First-principles data

Ba$_{2}$MnO$_{6}$Te (P4/mmm) (P4/mmm-type order, 67% pairs of dissimilar atoms) was studied in DFT-HSE06, where its mean density of states in a window of roughly ±0.4 eV centred on E$_{F}$ equals 0.082 states/eV per atom, its spin polarisation in the vicinity of the Fermi level equals -2.42 % and its maximum local spin moment equals 4.164 Bohr magnetons. When Ba2MnO6Te (Fm-3m) is measured, the ordered moment is 4.34 μB (for Mn, 2.1 K, neutron powder diffraction).

Within DFT-PBEsol, Rh4AuMg3 (I4/mmm) is found to have a mean density of states in a window of roughly ±0.4 eV centred on E$_{F}$ of 0.753 states/eV per atom and a relative energy vs. P4/mmm ordering of -26.08 meV per atom.

Within PBEsol+SOC, PuAl (P4/mmm) is found to have a mean density of states in a window of roughly ±0.4 eV centred on E$_{F}$ of 1.935 states/eV per atom, a maximum local spin moment of 4.591 Bohr magnetons and a maximum absolute local orbital moment of 1.706 Bohr magnetons.

Ni6FeIr (P-3m1) was studied in DFT-PBEsol, where its mean density of states in a window of roughly ±0.4 eV centred on E$_{F}$ equals 1.255 states/eV per atom, its spin polarisation in the vicinity of the Fermi level equals -38.33 % and its maximum local spin moment equals 2.914 Bohr magnetons.

Within vdW-DF-cx, ZrTi7Au2Ag2 (I4mm) is found to have a mean density of states in a window of roughly ±0.4 eV centred on E$_{F}$ of 0.783 states/eV per atom.

Al$_{6}$IrNiRu$_{4}$ (P4mm) was studied in DFT (LDA), where its mean density of states in a window of roughly ±0.4 eV centred on E$_{F}$ equals 0.547 states/eV per atom.

Within rVV10, ordered Hf$_{0.25}$Zr$_{0.5}$Ti$_{0.25}$Te$_{2}$ (P2/m) (8 GPa) is found to have a mean density of states in a window of roughly ±0.4 eV centred on E$_{F}$ of 0.394 states/eV per atom.

Within r2SCAN+rVV10, SnTeSe (P3m1) is found to have a mean density of states in a window of roughly ±0.4 eV centred on E$_{F}$ of 0.251 states/eV per atom.

Se$_{3}$Te$_{5}$Ti$_{3}$W (P3m1) was studied in r2SCAN+rVV10, where its mean density of states in a window of roughly ±0.4 eV centred on E$_{F}$ equals 0.372 states/eV per atom.

Within DFT (LDA), S$_{2}$Se$_{6}$VW$_{3}$ (P$\bar{6}$m2) is found to have a mean density of states in a window of roughly ±0.4 eV centred on E$_{F}$ of 0.184 states/eV per atom, a spin polarisation in the vicinity of the Fermi level of -4.52 % and a maximum local spin moment of 0.568 Bohr magnetons.

Within DFT-HSE06, Ag5PdAl9 (R3) (+3.6% biaxial strain in the (10-10) plane) is found to have a mean density of states in a window of roughly ±0.4 eV centred on E$_{F}$ of 0.255 states/eV per atom.

Within DFT-r2SCAN, Cu$_{2}$GeS$_{3}$ (Cm) (ordered Cm structure) is found to have a mean density of states in a window of roughly ±0.4 eV centred on E$_{F}$ of 0.334 states/eV per atom and a relative energy vs. Imm2 ordering of 88.83 meV per atom.